Formula & Symmetry & System & Method & Remark & Volume [Å³/atom] & expt. \\
\hline
cubic inverse perovskite Sr3SiO & - & - & HSE06 & - & 25.6 & Sr3SiO (Pnma): volume 25.54 Å³/atom (diffraction) \\
Cd2PbS3 & I4/mmm & - & PBEsol & - & 21.8 & - \\
La6InGa & P-6m2 & - & PET-MAD-S 1.6 (machine-learned potential) & - & 31.1 & - \\
Rb4Mn2O5 & C2/c & - & PBE+U & - & 21.2 & - \\
Cu2CdSnSeTe3 & Cm & -3% uniaxial strain along [100] & r²SCAN & - & 28.4 & - \\
ScFe3B2 & P6/mmm & - & PET-OMat-S (machine-learned potential) & - & 10.6 & - \\
Ca2HfS4 & Pbam & - & r²SCAN & - & 22.6 & - \\
Cu2HgTiS2Se2 & Fmm2 & - & r²SCAN & - & 21.7 & - \\
Mg2Co2Ge & P4/mbm & - & SevenNet-l3i5 (machine-learned potential) & - & 15.0 & - \\
CuZn5O6 & P3m1 & - & BLYP & doubtful & 12.7 & - \\
SrCuF6 & R-3m & - & PBEsol & - & 12.3 & - \\
LaNd2SnO & P4/mmm & - & PET-OMat-S (machine-learned potential) & - & 25.0 & - \\
La2Nb2O7 & C2/m & - & r²SCAN & - & 17.4 & - \\
WNb2S2Te4 & P3m1 & - & r2SCAN+D3(BJ) & - & 24.1 & - \\
LaMn2Sn2 & I4/mmm & - & PBEsol & not the ground state & 22.4 & - \\
Ga4Al3InAs6Sb2 & Cm & - & PBEsol & - & 25.0 & - \\